PBE+U gives barium nickel tantalate (P$\bar{3}$m1) a spin magnetic moment μ$_{S}$ on the nickel atom of 1.75 μB.
MS2 gives B3 beryllium telluride a bulk elastic modulus of 62 GPa. As measured, it has a bulk modulus of 66.8 GPa.
SCAN gives Cs$_{2}$CdGe$_{3}$S$_{8}$ (P2$_{1}$2$_{1}$2$_{1}$) a formation energy of -0.82 eV/atom.
DFT (LDA) predicts that BaHo2ZnO5 (Pnma) has a static ε$_{r}$ of 18.6. Experiment gives it a static permittivity of 17.2 (ceramic, at 9.8 GHz).
DFT (r2SCAN) predicts that yellow-phase CsSnI3 (Pnma) has a formation energy of -1.07 eV/atom.
HSE06+D3 predicts that RbOs$_{2}$O$_{6}$ beta-pyrochlore has a net magnetic moment μ of 0.11 μB per atom.
revPBE gives Tl$_{3}$AsS$_{4}$ fangite (remark: it relaxed far from the starting structure) a formation energy of -0.30 eV/atom.
HSE06+D3 gives NaYTe$_{4}$O$_{10}$ (P4$_{2}$/nbc) a calculated smallest direct gap of 4.58 eV.
DFT-PBEsol predicts that LuNi (Pnma) has a formation energy of -0.48 eV/atom. As measured, it has a formation enthalpy of -95 kJ/mol (give or take 0.023, by high-temperature direct synthesis calorimetry).
DFT (LDA) predicts that cubic Cs$_{2}$KMnF$_{6}$ has a formation energy of -2.88 eV/atom.
DFT-PBE predicts that AlB2-type terbium diboride has an a-axis lattice constant of 3.301 Å and a cell length c of 3.905 Å. In experiments on TbB2 (P6/mmm), a = 3.28, c = 3.86 Å (hexagonal).
RPBE predicts that β-strontium cyanamide has a formation energy of -0.77 eV/atom. In experiments on SrCN2 (phase not stated), the formation enthalpy is -72.5 kcal/mol (298 K).
PBE0 gives pseudo-hollandite TlCr$_{5}$Se$_{8}$ a calculated smallest direct gap of 1.69 eV.
r2SCAN-L gives CdCl2-type nickel(II) chloride (R$\bar{3}$m) a volume of 20.9 Å^3/atom. As measured, it has a volume of 20.31 Å³/atom (diffraction).
DFT (r2SCAN) gives wurtzite zinc(II) oxide (P6$_{3}$mc) a formation energy of -1.63 eV/atom. Experiment gives ZnO (P63mc) a formation enthalpy of -348.28 kJ/mol (298.15 K).
an optimally tuned hybrid with spin-orbit coupling predicts that CsCl-type CsI (Pm-3m) (on the r2SCAN+rVV10 structure) has a calculated smallest direct gap of 6.27 eV. In experiments on CsI (Pm-3m), the band gap is 6.3 eV (B2 (CsCl-type)).
B3LYP predicts that EuGa2Se4 (Fddd) has an a-axis lattice constant of 13.056 Å, a cell length b of 21.954 Å and a cell length c of 22.370 Å. Experiment gives it a = 12.736, b = 21.336, c = 21.579 Å (diffraction, on the paper's own axes).
PBE+D3 gives cubic GeTe (Fm-3m) a volume of 26.0 Å^3/atom. Experiment gives it a volume of 27.16 Å³/atom (diffraction).
PBEsol-1/2 predicts that Ba$_{3}$Sr$_{2}$Ti$_{5}$O$_{15}$ (C2/m) (on the r2SCAN structure) has a calculated band gap of 3.37 eV. Experiment gives Ba0.6Sr0.4TiO3 (alloy, Pm-3m) an optical gap of 3.1 eV (ceramic, UV-vis absorption).
DFT-PBE predicts that C14 ScFe$_{2}$ has a spin magnetic moment μ$_{S}$ on the iron atom of 1.71 μB.
HSE06+D3 gives rock-salt rubidium iodide (Fm$\bar{3}$m) a long-wavelength transverse optical (TO) phonon frequency of 84.7 1/cm. In the lab, it shows a zone-centre TO phonon of 75 cm⁻¹ (infrared reflectivity oscillator fit).
PBE0 gives zircon-type yttrium arsenate (on the r2SCAN structure) a calculated band gap of 6.87 eV.
r2SCAN+D4 gives copper iron sulfide (I$\bar{4}$2d) (remark: with PBEsol+U's ε∞) a highest vibrational frequency at Γ including longitudinal-transverse optical splitting of 390 1/cm.
PBE+D3 gives cesium thiocyanate (Pnma) a formation energy of -0.49 eV/atom. Experiment gives it a formation enthalpy of -50 kcal/mol (298 K, thiocyanate).
r2SCAN+rVV10 predicts that orthorhombic lanthanum gallate (Pnma) has an a-axis lattice constant of 5.480 Å, a cell length b of 7.752 Å and a cell length c of 5.512 Å. In the lab, it shows a = 5.49, b = 7.771, c = 5.523 Å (diffraction, on the paper's own axes).
DFT-PBEsol gives K2Sn2S5 (C2/c) an a-axis lattice constant of 11.046 Å, a cell length b of 7.788 Å, a cell length c of 11.521 Å and a β angle of 107.91 degrees.
PBE+D3 predicts that Cu3Mg(OH)6Cl2 (P-3m1) (remark: in its own antiferromagnetic order) has a net magnetic moment μ of 0.00 μB per atom.
MS2 gives zinc-blende silicon carbide a polycrystalline shear modulus G of 200 GPa, a polycrystalline Young's modulus E of 465 GPa, an isotropic transverse contraction ratio of 0.162, an elastic stiffness constant C$_{11}$ of 413 GPa, an elastic stiffness constant C$_{12}$ of 138 GPa and an elastic stiffness constant C$_{13}$ of 138 GPa. Measurements on it find a shear modulus of 192 GPa (zinc blende (3C, beta), quoted earlier experiment), a Young's modulus of 440 GPa (polycrystal, CVD, over 99.99% dense), a Poisson's ratio of 0.14 (3C (β)), a C11 of 390 GPa (cubic) and a C12 of 142 GPa (β, single crystal, 298 K).
RPBE gives barium ferrite (P6$_{3}$/mmc) (remark: without LO-TO splitting) a highest phonon wavenumber at q = 0 (without LO–TO splitting) of 590 1/cm. As measured, BaFe12O19 (M-type hexaferrite (magnetoplumbite), P63/mmc) has a highest zone-centre phonon of 720 cm⁻¹ (film, Raman scattering).
DFT-PBEsol gives chalcopyrite CdSnAs2 (I-42d) a bulk elastic modulus of 55 GPa.
HSE06+D3 gives 8H hexagonal perovskite LiBa$_{4}$Ta$_{3}$O$_{12}$ a volume of 13.5 Å^3/atom. When LiBa4Ta3O12 (P63mc) is measured, the volume is 13.91 Å³/atom (diffraction).
PBE0 gives dimolybdenum trisulfide (P2$_{1}$/m) a formation energy of -0.77 eV/atom. In the lab, it shows a formation enthalpy of -98 kcal/mol (298 K).